Computed values

According to PBEsol, a neutral As vacancy (V_{As}) in CsH₆AsC₂Se₂ [#15] (supercell of 48 atoms) has a total spin magnetic moment of the cell of 1 μ_B and a highest spin magnetic moment among all atomic sites of 0.185 μ_B. According to r²SCAN, the (101) surface of Mg₄IrCu [#123] (slab thickness = 9.1 Å) has an electronic density of states near the Fermi level (within about 0.2 eV) of 0.382 states/eV per atom. At the r²SCAN level, a neutral Ta vacancy (V_{Ta}) (site 1 of 2) in NaBa₂Ta₃O₉ [#164] (supercell of 30 atoms) shows an electronic density of states near the Fermi level (within about 0.4 eV) of 0.413 states/eV per atom. According to optB88-vdW, W₂Mo₄C₅Si [#156] has an electronic density of states near the Fermi level (within about 0.4 eV) of 0.349 states/eV per atom. According to r²SCAN, a neutral Pt vacancy (V_{Pt}) (site 3 of 4) in YZr₂Pt₉ [#123] (supercell of 24 atoms) has a mean outward relaxation of the nearest neighbours around the defect of -0.025 angstrom and a maximum displacement of a host atom from its unrelaxed position of 0.045 angstrom. At the PBEsol level, P at the C position (P_{C}) in aluminum tetraoxycarbide (Al₄CO₄) [#36] (1 of 6 replaced) shows a substitution energy of 2.13 eV. At the HSE06 level, Hg at the In position (Hg_{In}) in MgHf₄InC₂ [#187] (1 of 4 replaced) shows an electronic density of states near the Fermi level (within about 0.4 eV) of 0.383 states/eV per atom. According to PBEsol, the (11-20) surface of Mo₂CoNiSi₂ [#160] (slab thickness = 7.7 Å) has a surface energy of 2.09 J m-2. At the BLYP level, KBiSe₂ [#160] shows a hole effective mass (harmonic mean over directions) of 1.354 mₑ. At the PBEsol level, the (110) surface of aluminum nitride (AlN) [#136] (slab thickness = 13.1 Å) shows an ionization energy of 5.77 eV. As measured, AlN (P63mc) has an ionisation energy of 9.5 eV (air-exposed epitaxial film, unchanged after sputter and anneal, synchrotron ARUPS). At the PET-MAD-S 1.6 (machine-learned potential) level, Ta5TiC5Si [Cm] shows a heat of formation of -0.60 eV per atom. At the r²SCAN+D4 level, neutral antisite S on the Cu sublattice (S_{Cu}) in KCuS [#194] (pure-element reservoirs, 24-atom supercell) shows a ΔE_f of 0.94 eV. At the PET-OMat-S (machine-learned potential) level, neutral antisite N on the C sublattice (N_{C}) in Nb₄MoCN₄ [#156] (pure-element reservoirs, 40-atom supercell) shows a ΔE_f of -0.90 eV. According to HSE06, Ge₂Mg₂SeS₂Te [#8] has a lowest photon energy hν with α ≥ 10 μm⁻¹ of 2.205 eV, a spectral reflectance at 589 nm of 40.05 %, an optical constant n at 589 nm of 4.438, an extinction coefficient k at 589 nm of 0.208, an optical constant n at 193 nm of 1.855 and an extinction coefficient k at 193 nm of 2.085. At the HSE06 level, a neutral Cd vacancy (site 4 of 4) in Cd4ZnTe5 [Cm] (30-atom cell, from the pure elements) (remark: doubtful: it includes the strain energy of another functional's geometry) shows a ΔE_f of 3.47 eV. According to LDA, a neutral F interstitial in RbSbTe2 [R3m] (28-atom cell, from the pure elements) (remark: doubtful: it includes the strain energy of another functional's geometry) has a ΔE_f of -3.04 eV. At the HSE06 level, Ag at the Pt position (Ag_{Pt}) in PtPd₃P [#12] (1 of 6 replaced) shows a substitution energy of 0.69 eV. At the SCAN+rVV10 level, MgY₂Cu₂ [#127] shows a theoretical VBM–CBM gap of 0.00 eV. At the HSE06 level, CdMg₂Zn₂O₅ [#5] (remark: doubtful: it includes the strain energy of another functional's geometry) shows a ΔE_mix vs. I-4 CdZn₄O₅ and I-4 CdMg₄O₅ of -5.866 meV/atom. At the TASK level, Pt at the Al position (Pt_{Al}) in silver aluminium sulfide (AgAlS₂) [#156] (1 of 9 replaced) shows a total spin magnetic moment of the cell of 1 μ_B and a highest spin magnetic moment among all atomic sites of 0.442 μ_B. According to PBEsol, Heusler TiNi₂Sn has a mean atomic volume of 13.8 Å³ per atom. Measurements on it find a volume of 14.11 Å³/atom (diffraction). According to LDA, indium(I) selenide (In₂Se) [#63] (remark: doubtful: it includes the strain energy of another functional's geometry) has a heat of formation of -0.28 eV per atom. According to r²SCAN, a neutral W vacancy (site 3 of 3) in Hf3Ti2W3C4 [P3m1] (48-atom cell) has a mean outward relaxation of the nearest neighbours around the defect of 0.041 angstrom and a maximum displacement of a host atom from its unrelaxed position of 0.192 angstrom. According to HLE16, Ga at the Hg position (Ga_{Hg}) in HgZn₄S₄Se [#160] (1 of 4 replaced) (remark: doubtful: the moment doesn't fit the electron count, so bands are partly filled on this k-mesh) has a total spin magnetic moment of the cell of 0.780 μ_B and a highest spin magnetic moment among all atomic sites of 0.304 μ_B. According to r²SCAN, Ni₈Te [#139] has a net spin moment of 0.42 μB/atom. At the LDA level, the (001) surface of Ag₂ClF₂ [#70] (slab thickness = 9.5 Å) shows a theoretical VBM–CBM gap of 0.00 eV. At the HSE06 level, Sn substituting for As (site 6 of 6) in In2Ga2PAs3 [Pm] (1 in 12) shows a theoretical occupied-unoccupied gap of 0.000 eV. At the HSE06 level, Pb at the Al position (Pb_{Al}) (site 4 of 4) in Mo₃Al₈ [#12] (1 of 24 replaced) shows an electronic density of states near the Fermi level (within about 0.4 eV) of 0.100 states/eV per atom. At the PBEsol level, PbGe₃Si₁₄C₂ [#6] shows a theoretical VBM–CBM gap of 0.00 eV. At the N12 level, Ti₆Ta₂Mo [#147] shows an electronic density of states near the Fermi level (within about 0.2 eV) of 1.162 states/eV per atom. At the RPA@r²SCAN level, Ti₃Pd₃Si₂Ge [#174] shows a ΔE_mix vs. P-62m TiPdGe and P-62m TiPdSi of 0.507 meV/atom. According to PBEsol, Zn₂Si₃₃C₃₅ [#1] (closely spaced impurity pair) has a pair interaction energy (negative = attractive) of -0.572 eV.